First-principles data

## MgZn3O4 [I-42m], +1.5% biaxial strain in the (001) plane
GGA-PBEsol results
lattice constant a: 4.622 Å
lattice constant c: 8.885 Å
density: 4.977 g/cm³
mean distance to the nearest neighbour: 1.973 Å
shortest distance from O to its first shell of neighbours: 1.970 Å
longest distance from O to its first shell of neighbours: 1.978 Å

## NbWMoS₆ [Cm], -1% isotropic strain within the (100) plane
PBE+D3(BJ) results
lattice constant a: 11.89 Å
lattice constant b: 3.179 Å
lattice constant c: 9.375 Å
density: 6.033 g/cm³
mean distance to the nearest neighbour: 2.406 Å
shortest distance from W to its first shell of neighbours: 2.392 Å

## B₂NP [Pmm2], under 1.5 GPa
rev-vdW-DF2 results
lattice constant a: 2.825 Å
lattice constant b: 6.713 Å
lattice constant c: 5.043 Å
density: 2.313 g/cm³
mean distance to the nearest neighbour: 1.561 Å
shortest distance from B to its first shell of neighbours: 1.456 Å

## Li₂CuInAs₂ [R3m], under 10 GPa
GGA-PBEsol results
lattice constant a: 4.052 Å
lattice constant c: 20.25 Å
density: 5.918 g/cm³
mean distance to the nearest neighbour: 2.402 Å
mean distance from the In site to its 10 nearest neighbours: 2.842 Å

## Cu₄C₂N₃F₃ [P-62m]
PBE+D3(BJ) results
lattice constant a: 4.697 Å
density: 4.014 g/cm³
mean distance to the nearest neighbour: 1.576 Å

## InGa₂Al₃N₆ [P3m1]
GGA-PBEsol results
lattice constant a: 3.200 Å
lattice constant c: 15.63 Å
density: 5.021 g/cm³
mean distance to the nearest neighbour: 1.926 Å
shortest distance from Ga to its first shell of neighbours: 1.927 Å
longest distance from Ga to its first shell of neighbours: 1.961 Å

## Cu₂PF [R-3m]
GGA-PBEsol results
lattice constant a: 3.020 Å
lattice constant c: 18.50 Å
density: 6.038 g/cm³
mean distance to the nearest neighbour: 2.322 Å
shortest distance from P to its first shell of neighbours: 2.316 Å
longest distance from P to its first shell of neighbours: 2.316 Å

## Pb2CoTeO6 [P21/c]
PBE+U results
lattice constant a: 5.773 Å
lattice constant b: 5.727 Å
lattice constant c: 9.904 Å
β of the conventional cell: 125.5 °
lab value: a = 5.715 Å (5 K, neutron powder diffraction, on the paper's own axes)

## Mo₃CrCN₃ [Pm], under 3 GPa
GGA-PBEsol results
lattice constant a: 5.495 Å
lattice constant b: 2.813 Å
lattice constant c: 5.566 Å
density: 8.711 g/cm³
mean distance to the nearest neighbour: 2.097 Å
shortest distance from Mo to its first shell of neighbours: 2.090 Å

## W₃SnSSe₇ [P3m1], -0.8% isotropic strain within the (0001) plane
PBE+D3(BJ) results
lattice constant a: 3.276 Å
lattice constant c: 26.22 Å
density: 8.554 g/cm³
mean distance to the nearest neighbour: 2.582 Å
shortest distance from Sn to its first shell of neighbours: 2.795 Å
longest distance from Sn to its first shell of neighbours: 2.800 Å

## RhCo [P3m1], +2.4% biaxial strain in the (0001) plane
GGA-PBEsol results
lattice constant a: 2.665 Å
lattice constant c: 8.145 Å
density: 10.72 g/cm³
mean distance to the nearest neighbour: 2.483 Å
shortest distance from Co to its first shell of neighbours: 2.409 Å
longest distance from Co to its first shell of neighbours: 2.665 Å

## ordered MoS₀.₂₅Te₁.₇₅ [P3m1]
rev-vdW-DF2 results
lattice constant a: 3.486 Å
lattice constant c: 27.70 Å
density: 7.458 g/cm³
mean distance to the nearest neighbour: 2.682 Å
shortest distance from Te to its first shell of neighbours: 2.721 Å
longest distance from Te to its first shell of neighbours: 2.740 Å